DFT results

formula & space group & system & theory & computed bandgap [eV] & experiment \\
\hline
HfO4Sn & P-4m2, No. 115 & - & GW (G₀W₀@PBE) & 2.93 & - \\
TaTe4 (tantalum tetratelluride) & P4/mcc, No. 124 & - & SCAN & 0.00 & band gap 0 eV (metallic, no gap) \\
AlB2N2P & Cm & -0.5% uniaxial strain along [001] & PBEsol & 0.54 & - \\
AsN4Pb2Tl & I-4, No. 82 & at p = 4 GPa & r2SCAN & 0.78 & - \\